DFT results

Compound  Symmetry  Case  Theory  Remark  Result  observed
L10 FeNi  -  P = 9 GPa  EAM (force field)  -  lowest optical phonon at the zone centre (negative if imaginary) 222.9 cm⁻¹  -
Pt3Ni3GeSi2  I-4m2  -0.75% biaxial strain in the (001) plane  PET-OMat-S (machine-learned potential)  -  energy relative to the unstrained cell 0.936 meV/atom; mean in-plane stress, positive in tension -1.390 GPa  -
rhombohedral Sn2Cu3Pd3  R-3m  -  r²SCAN  -  lattice constant a 4.372 Å; lattice constant c 21.85 Å; density 10.29 g/cm³; mean distance to the nearest neighbour 2.653 Å; shortest distance from Pd to its first shell of neighbours 2.659 Å; longest distance from Pd to its first shell of neighbours 3.112 Å  -
trigonal ordered Ge0.5Si0.5P  P3m1  -  PET-OMat-S+D3(BJ) (machine-learned potential)  -  energy of formation -0.04 eV per atom  -
matlockite (PbFCl)  -  -  GW (G0W0@PBE)  -  calculated smallest direct gap 4.822 eV  band gap = 5.2 eV (single crystal, reflection spectroscopy)
paraelectric NbLiO3  -  -  PBEsol  -  calculated smallest direct gap 2.624 eV  NbLiO3 (R3c): smallest direct gap = 4.0 eV (single crystal, 298 K, direct transition)
orthorhombic Fe5LiO4F8  Cmmm  -  PBE+U  -  net moment 0.28 μB per atom  -
orthorhombic ZrGeO4  Cmmm  -  MACE-MPA-0 (machine-learned potential)  without LO-TO splitting  top optical phonon 742 cm⁻¹  ZrGeO4 (I41/a): highest zone-centre phonon = 802 cm⁻¹ (powder, Raman spectroscopy)
tetragonal ZnNiO2  P-4m2  -  r²SCAN  not the ground state  net moment 0.00 μB per atom  -
tetragonal V2O2Se  I41md  P = 4.5 GPa  PBEsol  -  lattice constant a 5.365 Å; lattice constant c 8.714 Å; density 5.637 g/cm³; mean distance to the nearest neighbour 1.984 Å; shortest distance from V to its first shell of neighbours 1.877 Å; longest distance from V to its first shell of neighbours 1.886 Å  -
orthorhombic CoNaO2  Pmmn  -  PBE  -  energy of formation -1.15 eV per atom  -
CuAu-ordered Ga2SbAs  P-4m2  -  RPBE+SOC  -  volume 27.7 Å³ per atom  -
CaFeCO2  P4/mmm  -  vdW-DF-C09  -  volume 10.9 Å³ per atom  -
rhombohedral ZnSnSSe  R3m  -  LDA  -  lowest optical phonon at the zone centre (negative if imaginary) 36.90 cm⁻¹  -
cubic Tl3Na  Pm-3m  -  PBEsol  -  energy of formation -0.08 eV per atom  -
rhombohedral MoHfLi2O6  R3  (0001)-plane biaxial strain: +0.8%  PBEsol  -  volume 11.2 Å³ per atom  -
monoclinic SnMnN2  C2/m  (010)-plane biaxial strain: +0.8%  MACE-MPA-0 (machine-learned potential)  -  energy relative to the unstrained cell 0.812 meV/atom; mean in-plane stress, positive in tension 1.339 GPa  -
rhombohedral ordered Ta0.5Nb0.5As  R-3m  -  PET-OMAD-S (machine-learned potential)  without LO-TO splitting  top optical phonon 236 cm⁻¹  -
tetragonal ordered BaMo0.5W0.5O4  I-4  -  PET-MAD-S 1.6 (machine-learned potential)  -  volume 16.8 Å³ per atom  -
cubic SnNi4Lu  F-43m  (001)-plane biaxial strain: +1.5%  PBE  -  density of states within about 0.2 eV of the Fermi level 0.895 states/eV per atom; energy relative to the unstrained cell 3.043 meV/atom; mean in-plane stress, positive in tension 2.369 GPa  -
ordered AlTe0.25Se0.5S0.25  -  two-dimensional crystal  PBE+D3(BJ)  -  hole mass (harmonic mean over directions) 0.254 m_e  -
tetragonal AlAgO2  I4mm  P = 8 GPa  optB88-vdW  -  density of states within about 0.2 eV of the Fermi level 0.228 states/eV per atom; mean Fermi velocity 3.306 10⁵ m/s  -
trigonal InAuSe2  P3m1  -  MACE-MPA-0 (machine-learned potential)  -  elastic constant C44 0.66 GPa; Poisson's ratio (Hill average) 0.428  -
3R-NiAgO2  -  -  PBEsol  -  net moment 0.20 μB per atom  -
tetragonal SnTiCa2O6  P4/mmm  -  SevenNet-l3i5+D3(BJ) (machine-learned potential)  -  lowest optical phonon at the zone centre (negative if imaginary) -155.9 cm⁻¹  -
Co2Pd  P-3m1  +1.5% uniaxial strain along [0001], other dimensions held  LDA  -  calculated band gap 0.00 eV  -
tetragonal ordered Sr0.5Ca0.5TiO3  I-42m  (001)-plane biaxial strain: -1.5%  rigid-ion Morse (force field)  -  volume 11.5 Å³ per atom  -
tetragonal ordered BaZr0.5Ti0.5O3  P4mm  initial symmetry P4mm  PBE  -  mean electronic relative permittivity 5.250; long-wavelength refractive index (mean over directions) 2.291; birefringence (extraordinary less ordinary index) -0.103  -
trigonal SnAg2Au  P3m1  -  PET-OMat-S (machine-learned potential)  -  volume 20.1 Å³ per atom  -
ScSbSe2Te  -  two-dimensional crystal, biaxial in-plane strain ε = +1%  HSE06  -  calculated smallest direct gap 1.129 eV  -
tetragonal AlTi2La3O9  P4/mmm  -  MACE-MPA-0 (machine-learned potential)  -  volume 12.0 Å³ per atom  -
MoSe2  -  sheet, -3% biaxial strain in its plane  PBE  -  lowest optical phonon at the zone centre (negative if imaginary) 164.8 cm⁻¹  -